Calculations on Nb2O5 (space group Pmmn) with r2SCAN+rVV10 yield a volume of 13.9 Å³ per atom. In the lab, Nb2O5 (C2/c) shows a volume of 11.91 Å³/atom (diffraction). Calculations on tetragonal tungsten rhenium oxide (WReO6) (space group P4/mmm) (at p = 10 GPa) with PET-MAD-S 1.6 (machine-learned potential) yield a volume of 12.9 Å³ per atom. Calculations on β-MoSi2 with DFT (LDA) yield a volume of 13.0 Å³ per atom. In the lab, MoSi2 (I4/mmm) shows a volume of 13.42 Å³/atom (diffraction). Calculations on trigonal Pb3S2Se (space group P-3m1) (ε_biax = -1% in the (0001) plane) with DFT-PBEsol yield a volume of 26.3 Å³ per atom.